DFT results

HgSe [Pnma], -0.75% biaxial strain in the (100) plane by PET-OMAD-S+D3(BJ) (machine-learned potential) (remark: doubtful: it relaxed to a cell whose proportions differ from the given one's by over 8%) => volume 25 Å³ per atom; vs observed: unstrained HgSe (F-43m): volume = 27.98 Å³/atom (diffraction)